{"formula": "palladium metaarsenate (PdAs2O6)", "sg": "P-31m", "case": "-1% biaxial strain in the (10-10) plane", "xc": "GGA-PBEsol", "atomic volume [Å³ per atom]": 10.5}
{"formula": "ordered Na0.5Li0.5TaO3", "sg": "R3", "case": "R3 order with 23% unlike pairs", "xc": "r2SCAN+D3(BJ)", "atomic volume [Å³ per atom]": 12.0}
{"formula": "NiLiAs", "sg": "F-43m", "xc": "GGA-PBEsol", "atomic volume [Å³ per atom]": 13.8}
{"formula": "PuGa3", "sg": "Pm-3m", "xc": "GGA-PBEsol", "atomic volume [Å³ per atom]": 18.4}
{"formula": "C9F5N", "sg": "P-1", "xc": "r2SCAN+D3(BJ)", "atomic volume [Å³ per atom]": 12.9}
{"formula": "X2-yttrium orthosilicate", "sg": "C2/c", "case": "+1% biaxial strain in the (001) plane", "xc": "SevenNet-l3i5 (machine-learned potential)", "atomic volume [Å³ per atom]": 14.1, "experiment": "unstrained Y2SiO5 (C2/c): volume = 13.32 Å³/atom (diffraction)"}
{"formula": "YPdP", "sg": "P-6m2", "xc": "LAK", "atomic volume [Å³ per atom]": 19.5}
{"formula": "ordered Ti3Al0.5Ga0.5N", "sg": "Amm2", "xc": "r²SCAN", "atomic volume [Å³ per atom]": 13.7}